Computed values

Compound & Space group & System & Method & Atomic volume [Å^3/atom] & measured \\
\hline
intermetallic Lu6ZnIn2 & P-62m & - & PET-OMat-S (machine-learned potential) & 26.2 & - \\
BaMoSe3 & P63/mmc & at 3 GPa & GGA-PBEsol & 23.5 & - \\
silver aluminum selenide (AgAlSe2) & P-4m2 & - & r2SCAN+D3(BJ) & 24.2 & AgAlSe2 (I-42d): volume 23.83 Å³/atom (diffraction) \\
Mn2GeSe4 & I-42m & - & GGA-PBEsol & 23.9 & Mn2GeSe4 (Pnma): volume 23.35 Å³/atom (diffraction) \\
Hf5Sc2N3 & R-3m & - & r²SCAN & 16.3 & - \\
C4H6I2N2Zn & Cmcm & at a pressure of 2 GPa & r2SCAN+D3(BJ) & 14.6 & C4H6I2N2Zn (Cmcm) at ambient pressure: volume 17.37 Å³/atom (220 K, diffraction) \\
Al6N5P & R3 & - & HSE & 11.7 & - \\
Ga2Te2ClBr & Cm & - & HSE06+D3 & 33.9 & - \\
mercury zinc telluride (HgZnTe2) & P63mc & - & PET-OMat-S (machine-learned potential) & 33.1 & - \\
intermetallic Ag2AuCu5 & Amm2 & at a pressure of 5 GPa & EAM (force field) & 13.6 & - \\
TaVS2Se2 & R3m & - & rev-vdW-DF2 & 19.4 & - \\
V4C2AsSe & P-6m2 & - & r²SCAN & 12.0 & - \\
Ag2TeCl6 & R-3 & under biaxial strain of -1% in the (11-20) plane & r2SCAN+D3(BJ) & 24.7 & - \\
intermetallic Hf2FeIn & P4/mmm & - & OFR2 & 18.4 & - \\
intermetallic Ag2CuIn4 & C2/m & at a pressure of 3 GPa & r²SCAN & 20.3 & - \\
intermetallic Pt2Ir3Al5 & P4/mmm & - & r²SCAN & 13.9 & - \\
HfZrSe2Te2 & P-3m1 & under biaxial strain of -0.5% in the (0001) plane & r2SCAN+D3(BJ) & 27.9 & - \\
nickel antimonide (Ni3Sb2) & Ibam & under biaxial strain of +1% in the (001) plane & SevenNet-0 (machine-learned potential) & 16.3 & - \\
intermetallic Nb2TaMo6 & C2/m & - & r²SCAN & 16.4 & - \\
Ni3In2 & P-3m1 & - & PET-OMat-S (machine-learned potential) & 16.0 & - \\
scandium germanide (ScGe2) & Cmcm & under biaxial strain of -2.4% in the (001) plane & HISS & 17.5 & - \\
fluorite-type NiSi2 & - & under biaxial strain of -0.75% in the (001) plane & GFN1-xTB (tight binding) & 15.0 & unstrained NiSi2 (Fm-3m): volume 13.17 Å³/atom (diffraction) \\
Sc4SbS2 & Cmcm & under biaxial strain of -3% in the (001) plane & GGA-PBEsol & 19.1 & - \\
PtCuGaAl & F-43m & - & GGA-PBEsol & 13.8 & - \\
Lu2Pt2O7 & Fd-3m & -3.6% biaxial strain in the (111) plane & r²SCAN & 11.2 & - \\
RbZn2I5 & C2 & - & GGA-PBEsol & 39.7 & - \\
AsGaCl6 & R-3 & - & HSE & 22.9 & - \\
Nb3VO10 & P1 & - & GGA-PBEsol & 11.5 & - \\
intermetallic NbMo4PtAl2 & Pm & - & rVV10 & 16.0 & - \\
SrAuGe3 & I4mm & - & r²SCAN & 21.7 & - \\
SnPb2S3 & P-3m1 & - & r²SCAN & 26.0 & - \\
C52H32N6 & P-1 & - & rVV10 & 10.1 & volume 10.63 Å³/atom (295 K, diffraction) \\